Task: estimate the DFT (r2SCAN) result for LiYNiSi (F-43m).
Answer: average volume per atom 14.9 Å3/atom

Task: estimate the DFT (r2SCAN) result for K2FeH6 (P-3m1) (no spin).
Answer: average volume per atom 11.4 Å3/atom

In experiments on Cs2AlF5 (Pmn21), the volume is 19.29 Å³/atom (295 K, diffraction).
Task: estimate the DFT (r2SCAN) result for tetragonal Cs2AlF5 (No. 123).
Answer: average volume per atom 17.4 Å3/atom

Q: What does r2SCAN+rVV10 give for orthorhombic BiCdO2I (No. 63)?
A: The average volume per atom is 20.6 Å3/atom.

Task: estimate the r2SCAN+rVV10 result for monoclinic Rb5(ClO4)Cl4 (No. 12).
Answer: average volume per atom 24.0 Å3/atom

Q: What does DFT (r2SCAN) give for CeCrB4 (Cmmm)?
A: The average volume per atom is 10.3 Å3/atom.

Q: What does rev-vdW-DF2 give for orthorhombic MoO2(OH) (No. 36)?
A: The average volume per atom is 10.5 Å3/atom.

Q: What does DFT (r2SCAN) give for Gd2Ir3BeSi4 (P-4m2)?
A: The average volume per atom is 16.2 Å3/atom.

Task: estimate the DFT (r2SCAN) result for orthorhombic LaPdAl2 (No. 63).
Answer: average volume per atom 21.5 Å3/atom

Task: estimate the r2SCAN+rVV10 result for RbGe2Cl5 (Ama2).
Answer: average volume per atom 28.8 Å3/atom

Task: estimate the DFT (r2SCAN) result for monoclinic Cu4B4S7 (No. 5).
Answer: average volume per atom 13.7 Å3/atom

Q: What does DFT (r2SCAN) give for orthorhombic Na5Ag2F8 (No. 65)?
A: The average volume per atom is 13.5 Å3/atom.

Task: estimate the r2SCAN+rVV10 result for hexagonal La2Ni2Cl (No. 187).
Answer: average volume per atom 23.0 Å3/atom

Q: What does r2SCAN+U give for rhombohedral Fe3Sb4O6F6 (No. 160)?
A: The average volume per atom is 15.0 Å3/atom.

In experiments on Ba0.5Ca0.5CO3 (P21/m), the volume is 13.32 Å³/atom (diffraction).
Task: estimate the DFT (r2SCAN) result for barytocalcite Ba0.5Ca0.5CO3.
Answer: average volume per atom 13.3 Å3/atom

Q: What does r2SCAN+rVV10 give for rhombohedral Tl2Pb2Se3 (No. 166)?
A: The average volume per atom is 30.4 Å3/atom.